{"compound": "rhombohedral AgCrSe2 (silver chromium diselenide)", "space_group": "R3m, rhombohedral", "method": "r2SCAN, from the elastic constants", "polycrystalline longitudinal sound velocity [km s⁻¹]": 4.11, "polycrystalline transverse sound velocity [km s⁻¹]": 2.03, "Debye temperature θD calculated from elastic constants [K]": 244, "observed": "longitudinal speed of sound = 3.65 km/s (at room temperature, by the ultrasonic pulse-echo method), transverse speed of sound = 1.78 km/s (at room temperature, by the ultrasonic pulse-echo method), Debye temperature = 172 K (polycrystal, from elastic constants, from pulse-echo speeds of sound at room temperature)"}
{"compound": "orthorhombic Cd2SnGeN4", "space_group": "Pmn21, orthorhombic", "method": "r2SCAN", "mass density [g/cm^3]": 6.86, "decomposition energy ΔEd (compound minus competing phases) [meV atom⁻¹]": 94, "cohesive energy (E_coh) [eV per atom]": 3.52}